{"formula": "HfVCrN3", "sg": "P3m1", "case": "at 4.5 GPa", "xc": "DFT (PBE)", "remark": "doubtful: the cell's symmetry or starting geometry may have kept it from a lower structure", "density of states within about 0.2 eV of the Fermi level [states/eV per atom]": 0.455}
{"formula": "AuBe5-type HfNi5", "xc": "DFT-LDA", "density of states within about 0.2 eV of the Fermi level [states/eV per atom]": 1.058}
{"formula": "RuGa", "sg": "Pnma", "xc": "r2SCAN+rVV10", "density of states within about 0.2 eV of the Fermi level [states/eV per atom]": 0.956}
{"formula": "Ta5Nb", "sg": "Pmm2", "xc": "DFT (PBEsol)", "density of states within about 0.2 eV of the Fermi level [states/eV per atom]": 0.991}
{"formula": "Ti3Ni3Ga2B", "sg": "Amm2", "case": "-1% biaxial strain in the (001) plane", "xc": "DFT (PBEsol)", "density of states within about 0.2 eV of the Fermi level [states/eV per atom]": 0.716, "energy relative to the unstrained cell [meV/atom]": 1.588, "mean in-plane stress, positive in tension [GPa]": -2.076}
{"formula": "Co2HfSi2", "sg": "I4/mmm", "case": "at 8 GPa", "xc": "DFT (PBEsol)", "density of states within about 0.2 eV of the Fermi level [states/eV per atom]": 0.467}
{"formula": "fcc palladium", "xc": "r2SCAN meta-GGA", "density of states within about 0.2 eV of the Fermi level [states/eV per atom]": 2.112, "mean Fermi velocity [10⁵ m/s]": 2.850, "Drude plasma energy (mean over directions) [eV]": 7.109, "resistivity times mean free path, ρλ (mean over directions) [10⁻¹⁶ Ω m²]": 4.583, "experiment": "plasma energy = 6.5 eV (crystalline, Drude fit)"}
{"formula": "diamond-cubic germanium", "sg": "Fd-3m", "xc": "DFT (PBEsol)", "density of states within about 0.2 eV of the Fermi level [states/eV per atom]": 0.018, "shear modulus (Hill average) [GPa]": 47.41, "Young's modulus (Hill average) [GPa]": 115.5, "elastic constant C11 [GPa]": 115.2, "elastic constant C12 [GPa]": 45.12, "elastic constant C44 [GPa]": 58.05, "experiment": "shear modulus = 54.8 GPa, Young's modulus = 137.1 GPa (diamond, single crystal, in the (111) plane), C11 = 129 GPa (cubic, single crystal, 298 K), C12 = 47.9 GPa (single crystal, 293 K, ultrasonic), C44 = 67.7 GPa (diamond, single crystal, 300 K)"}
{"formula": "ordered Ga2S1.5Se1.5", "sg": "P2/m", "xc": "WC", "remark": "doubtful", "density of states within about 0.2 eV of the Fermi level [states/eV per atom]": 0.203}
{"formula": "NaCl-type niobium monocarbide", "case": "using the NbN cell parameters", "xc": "DFT (PBEsol)", "density of states within about 0.2 eV of the Fermi level [states/eV per atom]": 0.341, "mean Fermi velocity [10⁵ m/s]": 8.525}
{"formula": "face-centered cubic tantalum metal", "xc": "MS2", "density of states within about 0.2 eV of the Fermi level [states/eV per atom]": 1.176, "mean Fermi velocity [10⁵ m/s]": 5.791}
{"formula": "ZrGeSb", "sg": "P4/nmm", "xc": "DFT (PBEsol)", "density of states within about 0.2 eV of the Fermi level [states/eV per atom]": 0.344}
{"formula": "SrMnPbBi", "sg": "I4/mmm", "xc": "SCAN", "remark": "not the ground state", "density of states within about 0.2 eV of the Fermi level [states/eV per atom]": 0.683, "spin polarisation near the Fermi level [%]": -29.55, "largest spin moment on one atom [μB]": 4.097}
{"formula": "IrNiGeSi", "sg": "Pmc21", "xc": "BLYP", "density of states within about 0.2 eV of the Fermi level [states/eV per atom]": 0.346}
{"formula": "Be2RuPt", "sg": "P4/mmm", "case": "at 8 GPa", "xc": "DFT (PBEsol)", "density of states within about 0.2 eV of the Fermi level [states/eV per atom]": 0.565, "mean Fermi velocity [10⁵ m/s]": 5.154}
{"formula": "bcc iron", "xc": "DFT (PBE)", "density of states within about 0.2 eV of the Fermi level [states/eV per atom]": 0.966, "mean Fermi velocity [10⁵ m/s]": 3.999, "spin polarisation near the Fermi level [%]": 46.27, "shear modulus (Hill average) [GPa]": 84.30, "Young's modulus (Hill average) [GPa]": 221.4, "elastic constant C11 [GPa]": 287.2, "experiment": "shear modulus = 81.4 GPa (293 K), Young's modulus = 212 GPa (polycrystal, 293 K, flexural resonance), C11 = 226 GPa (α, 298 K)"}
{"formula": "VMoS2Se2", "sg": "P3m1", "case": "using the NbMoS2Se2 cell parameters", "xc": "DFT (PBE)", "density of states within about 0.2 eV of the Fermi level [states/eV per atom]": 0.285, "spin polarisation near the Fermi level [%]": -49.28, "largest spin moment on one atom [μB]": 0.746}
{"formula": "In3GaSb3As", "sg": "Amm2", "xc": "r2SCAN meta-GGA", "remark": "doubtful", "density of states within about 0.2 eV of the Fermi level [states/eV per atom]": 0.045}
{"formula": "rocksalt tantalum monocarbide", "sg": "Fm-3m", "xc": "DFT-LDA", "density of states within about 0.2 eV of the Fermi level [states/eV per atom]": 0.308, "mean Fermi velocity [10⁵ m/s]": 9.666, "shear modulus (Hill average) [GPa]": 238.6, "Young's modulus (Hill average) [GPa]": 586.3, "energy relative to the P-62m structure [meV/atom]": -541.0, "experiment": "shear modulus = 220 GPa (B1, 300 K), Young's modulus = 560 GPa"}
{"formula": "PtNi3Si4", "sg": "Pm", "case": "+1% biaxial strain in the (001) plane", "xc": "DFT-LDA", "density of states within about 0.2 eV of the Fermi level [states/eV per atom]": 0.277}
{"formula": "TaNbVN3", "sg": "P-6", "case": "(0001) in-plane biaxial strain of -4.5%", "xc": "revTPSS", "remark": "doubtful: the k-mesh, or the interpolation on it, may be too coarse", "density of states within about 0.2 eV of the Fermi level [states/eV per atom]": 0.189}
{"formula": "RbNbF3", "sg": "Pm-3m", "case": "+2.4% uniaxial strain along [110]", "xc": "DFT (PBEsol)", "density of states within about 0.2 eV of the Fermi level [states/eV per atom]": 1.212}
{"formula": "PbWSe4", "sg": "P2/m", "xc": "DFT-LDA", "density of states within about 0.2 eV of the Fermi level [states/eV per atom]": 0.365}
{"formula": "potassium hexachlorotantalate(IV)", "sg": "Fm-3m", "xc": "DFT (PBE)", "density of states within about 0.2 eV of the Fermi level [states/eV per atom]": 0.811}
{"formula": "ScPdSn", "sg": "F-43m", "xc": "WC", "density of states within about 0.2 eV of the Fermi level [states/eV per atom]": 0.950, "mean Fermi velocity [10⁵ m/s]": 3.322}
{"formula": "SnPbGe2", "sg": "P-4m2", "xc": "vdW-DF-cx", "density of states within about 0.2 eV of the Fermi level [states/eV per atom]": 0.117}
{"formula": "Ta2NbGe3Si3", "sg": "C2", "xc": "DFT (PBEsol)", "density of states within about 0.2 eV of the Fermi level [states/eV per atom]": 0.370}
{"formula": "Cr6AlSi", "sg": "Pm-3", "xc": "r2SCAN meta-GGA", "density of states within about 0.2 eV of the Fermi level [states/eV per atom]": 0.711}
{"formula": "WMoGeSi3", "sg": "Amm2", "case": "-2.25% uniaxial strain along [010], other dimensions held", "xc": "DFT (PBE)", "remark": "doubtful", "density of states within about 0.2 eV of the Fermi level [states/eV per atom]": 0.114}
{"formula": "ordered Ta0.5Nb0.5N", "sg": "P-6m2", "case": "+3.6% uniaxial deformation along [1-100]", "xc": "WC", "density of states within about 0.2 eV of the Fermi level [states/eV per atom]": 0.079, "energy relative to the unstrained cell [meV/atom]": 23.06, "uniaxial stress, positive in tension [GPa]": 18.86}
{"formula": "AgAu2", "sg": "Cmcm", "case": "(001) in-plane biaxial strain of -0.5%", "xc": "DFT (PBE)", "density of states within about 0.2 eV of the Fermi level [states/eV per atom]": 0.291, "energy relative to the unstrained cell [meV/atom]": 0.294, "mean in-plane stress, positive in tension [GPa]": -0.577}
{"formula": "CoNiSi2", "sg": "Pmm2", "xc": "DFT (PBE)", "density of states within about 0.2 eV of the Fermi level [states/eV per atom]": 0.371, "mean Fermi velocity [10⁵ m/s]": 3.902, "spin polarisation near the Fermi level [%]": -25.51, "largest spin moment on one atom [μB]": 0.329}